cubic perovskite KO₃Ta, on the r2SCAN structure by evGW0 => calculated smallest direct gap 4.82 eV [measured: smallest direct gap = 4.35 eV (single crystal, spectroscopic ellipsometry)]
Ag₂GeS₃ in Cmc2₁, on the r2SCAN structure by r²SCAN0 => calculated electronic band gap 2.5 eV [measured: band gap = 1.98 eV (optical absorption edge)]
CdCl2-type CoCl2 in R-3m by PBE0 => calculated electronic band gap 5.0 eV [measured: optical gap = 3.35 eV (single crystal, charge-transfer absorption edge)]
chalcopyrite CuGaSe2 in I-42d by PET-OMAD, Reuss's bound at 300 K, on a structure that the potential relaxed and DFT didn't => bulk modulus 64 GPa [measured: bulk modulus = 71 GPa (chalcopyrite)]
Ga₃Rh in P4₂/mnm by MACE-MPA-0 (a learned potential that was trained on PBE), at its own relaxed structure and not DFT's => V/N 18 Å³ per atom [measured: Ga3Rh (Cmc21): volume = 15.56 Å³/atom (diffraction)]
FeNdO₃ perovskite, on the r2SCAN+U structure by CAM-B3LYP (remark: 4f levels left out) => calculated electronic band gap 6.7 eV [measured: optical gap = 2.06 eV (orthorhombic)]
Ni3Si in Pm-3m by revPBE+D3 => G (polycrystalline average) 126 GPa, E_iso 323 GPa, aggregate Poisson's ratio 0.281, elastic stiffness c11 358 GPa, elastic stiffness c12 189 GPa, elastic stiffness c13 189 GPa [measured: Young's modulus = 139.3 GPa]
In₂S₅Zn₂ in R3m by B3LYP => V/N 24 Å³ per atom [measured: volume = 22.00 Å³/atom (diffraction)]